Calculations on CGe [Cm] with DFT (PBEsol) yield a min. NN distance for Ge of 1.925 Å. With DFT (PBEsol), we obtain for HfO6PbRu2 [P4/mmm] a volume of 11.5 A^3/atom. Calculations on Ge2N4Si [R3m] (under biaxial strain of +0.75% in the (0001) plane) with PET-OMat-S (machine-learned potential) yield a strain energy of 2.020 meV atom⁻¹ and an avg. in-plane stress (+ = tension) of 4.506 GPa. With DFT (PBEsol), we obtain for N7Nb3Zr4 [C2/m] an enthalpy of formation of -1.65 eV/atom. Calculations on HfSSi [P4/nmm] with DFT (LDA) yield a volume of 15.8 A^3/atom. Measurements on it find a volume of 16.52 Å³/atom (diffraction). Calculations on Mg2Cd3Te5 [R3m] with DFT (PBEsol) yield a direction-averaged hole mass mh (harmonic mean) of 0.248 m_0. Calculations on LiMo3S6 [P-3m1] with PBE+D3(BJ) yield a N(E) within ~0.2 eV of EF of 0.555 states/eV per atom. With mBJ, we obtain for ordered PbZr0.5Ti0.5O3 [P4mm] a calculated band gap Eg of 2.39 eV.